Simulation summary

Compound	Space group	System	Functional	Volume [A^3/atom]	measured
SnO2	C2/c	-	rigid-ion Morse (force field)	16.8	SnO2 (P42/mnm): volume = 11.91 Å³/atom (diffraction)
Al1 N2 Sc1	P4/mmm	(110) plane strained biaxially by +1%	PET-OMat-S (machine-learned potential)	10.3	-